{"compound": "tetragonal VAg4O4", "space_group": "I-4, no. 82", "system": "(100) biaxial strain, ε_∥ = +1%, ε_⊥ = 0", "method": "GGA-PBE", "calculated band gap [eV]": 0.0}
{"compound": "tetragonal Sc2O2Se", "space_group": "I4/mmm, no. 139", "system": "15 GPa", "method": "mBJ", "calculated band gap [eV]": 2.3}
{"compound": "tetragonal HfSnO4", "space_group": "I41/a, no. 88", "system": "at the lattice parameters of SnGeO4", "method": "revTPSS", "calculated band gap [eV]": 3.6}
{"compound": "trigonal AlIn2As3", "space_group": "P3m1, no. 156", "system": "ε_[1-100] = -2%, uniaxial", "method": "GW (G₀W₀@PBE)", "calculated band gap [eV]": 0.7}
{"compound": "cubic Ni6FePt", "space_group": "Fm-3m, no. 225", "method": "GGA-PBE", "calculated band gap [eV]": 0.0}
{"compound": "tetragonal lead bromide", "space_group": "P42/mnm, no. 136", "method": "GW (G₀W₀@PBE)", "calculated band gap [eV]": 3.6, "expt.": "PbBr2 (Pnma): optical gap 3.93 eV (8 K, two-photon excitation spectroscopy)"}
{"compound": "tetragonal SnZnO2", "space_group": "P4mm, no. 99", "system": "2 GPa", "method": "rev-vdW-DF2", "calculated band gap [eV]": 1.2}
{"compound": "ε-indium monoselenide", "space_group": "P-6m2, no. 187", "method": "HSE03", "calculated band gap [eV]": 0.9, "expt.": "band gap 1.31 eV (4 K, near-band-edge photoluminescence peak)"}
{"compound": "trigonal Cd3MgTe4", "space_group": "P3m1, no. 156", "system": "ε_[11-20] = +1%, uniaxial", "method": "GGA-PBE", "calculated band gap [eV]": 0.9}
{"compound": "orthorhombic Hf2SrBa3O8", "space_group": "Amm2, no. 38", "method": "r²SCAN", "calculated band gap [eV]": 4.1}
{"compound": "hexagonal TiWS2Se2", "space_group": "P-6m2, no. 187", "method": "RPBE", "calculated band gap [eV]": 0.0}
{"compound": "OsAl2", "space_group": "I4/mmm", "system": "+1.6% biaxial strain in the (001) plane", "method": "GW (G₀W₀@PBE)", "calculated band gap [eV]": 0.7}
{"compound": "rhombohedral CdMgSe2", "space_group": "R3m, no. 160", "system": "4.5 GPa", "method": "PBE0@PBE", "calculated band gap [eV]": 3.1}
{"compound": "PtSnS2Se2", "system": "free-standing 2D crystal", "method": "PBE0@PBE", "calculated band gap [eV]": 2.3}
{"compound": "orthorhombic Zr2SrBaO6", "space_group": "Cmcm, no. 63", "system": "-1.6% isotropic strain within the (001) plane", "method": "r²SCAN", "calculated band gap [eV]": 3.9}
{"compound": "Pb8SSe4Te3", "space_group": "P3m1", "method": "LDA", "calculated band gap [eV]": 0.9}
{"compound": "orthorhombic WTa", "space_group": "Imma, no. 74", "method": "GGA-PBEsol", "calculated band gap [eV]": 0.0}
{"compound": "orthorhombic barium orthoplumbate", "space_group": "Pbam, no. 55", "method": "HSE06@PBE", "calculated band gap [eV]": 2.5, "expt.": "Ba2PbO4 (tetragonal, I4/mmm): band gap 1.7 eV (powder)"}
{"compound": "body-centered cubic rubidium", "method": "r2SCAN+D3(BJ)", "calculated band gap [eV]": 0.0, "expt.": "band gap 0 eV (a metal, no gap)"}
{"compound": "rhombohedral ZnCdSe2", "space_group": "R3m, no. 160", "system": "+1% isotropic strain within the (0001) plane", "method": "MS2", "calculated band gap [eV]": 1.2, "expt.": "unstrained ZnCdSe2 (alloy, F-43m): band gap 2.1 eV (experimental value quoted from Adachi's 2009 compilation)"}
{"compound": "B4 magnesium selenide", "method": "HSE06@PBE", "calculated band gap [eV]": 3.6, "expt.": "MgSe (zinc blende, F-43m): band gap 4.05 eV (300 K)"}
{"compound": "orthorhombic AlB7N8", "space_group": "Imm2, no. 44", "method": "GFN1-xTB (tight binding)", "remark": "doubtful: it relaxed to a cell whose proportions differ from the given one's by over 8%", "calculated band gap [eV]": 0.1}
{"compound": "zinc indium sulfide", "system": "free-standing 2D crystal", "method": "GGA-PBEsol", "calculated band gap [eV]": 0.0}
{"compound": "hexagonal AlInSc2O6", "space_group": "P-6m2, no. 187", "system": "at the lattice parameters of Sc2GaAlO6", "method": "r²SCAN", "calculated band gap [eV]": 3.5}